GFN1-xTB (tight binding) gives monoclinic SnSi5C6 (Pm) ((001)-plane biaxial strain: -0.75%) a mean electron effective mass of 0.42 m_e. MACE-MPA-0 (machine-learned potential) predicts that cubic HGaO2 (P213) has a volume of 7.7 Å³/atom. Measurements on HGaO2 (Pnma) find a volume of 8.22 Å³/atom (293 K, diffraction). HSE03 predicts that a sheet of ZrSSe has an ionization energy of 6.20 eV. PET-MAD-S 1.6+D3(BJ) (machine-learned potential) predicts that Sc4GaN5 (R3m) has a lowest optical phonon at the zone centre (negative if imaginary) of 66.12 cm⁻¹. GGA-PBE gives orthorhombic Mg3Zn5O8 (Imm2) ((010)-plane biaxial strain: -0.75%) a longest distance from O to its first shell of neighbours of 2.053 Å and a strain normal to the (010) plane of 0.741 %. LDA gives tetragonal ZrSiO4 (zirconium orthosilicate) (P4/nbm) (remark: doubtful: it includes the strain energy of another functional's geometry) a formation energy of -3.49 eV/atom. Experimentally, ZrSiO4 (phase not stated) has a formation enthalpy of -2036 kJ/mol (298 K). HSE predicts that cubic barium titanium oxide (Pm-3m) has a computed band gap of 3.18 eV. In the lab, BaTiO3 (Pm-3m) shows a band gap of 3.41 eV (thermal gap from high-temperature equilibrium conductivity (above 600 C), conductivity minimum vs PO2). GFN1-xTB (tight binding) predicts that SnGe (F-43m) (-3% biaxial strain in the (001) plane) has a volume of 27.6 Å³/atom. LDA predicts that monoclinic W4S3Se5 (Pm) (+2.4% [010]/[001] shear strain) (remark: doubtful) has a mean electron effective mass of 0.63 m_e. PBE+D3(BJ) gives hexagonal W2TaReS8 (P-6m2) (remark: doubtful) a largest spin moment on one atom of 0.412 μB. PBE+D4 predicts that orthorhombic CdZn3O4 (Amm2) has a lowest optical phonon at the zone centre (negative if imaginary) of 54.58 cm⁻¹. PET-OMat-S (machine-learned potential) predicts that cubic barium tin oxide (Pm-3m) ([110] axis strained uniaxially by +0.75%) (remark: without LO-TO splitting) has a highest zone-center phonon frequency of 571 cm-1. In experiments on BaSnO3 (cubic perovskite, Pm-3m), the highest zone-centre phonon is 723 cm⁻¹ (single crystal, LO3 mode, flux-grown, far-IR spectroscopy). GGA-PBE predicts that rhombohedral Bi2FeAlO6 (R-3) ((0001)-plane biaxial strain: +1%) has a strain normal to the (0001) plane of -0.460 %. WC gives rhombohedral RuPdSi4 (R-3m) a density of states within about 0.2 eV of the Fermi level of 0.348 states/eV per atom. MACE-MPA-0+D3(BJ) (machine-learned potential) gives rhombohedral ScBiO3 (R3c) a volume of 13.8 Å³/atom. Measurements on ScBiO3 (C2) find a volume of 13.73 Å³/atom (diffraction). LDA predicts that trigonal Zn2AsBr (P3m1) has a volume of 24.0 Å³/atom.